{"compound": "Ag2Mo3Te3O16", "space_group": "C2, monoclinic", "method": "r²SCAN", "mean atomic volume [Å^3/atom]": 14.3, "experiment": "volume = 14.22 Å³/atom (293 K, diffraction)"}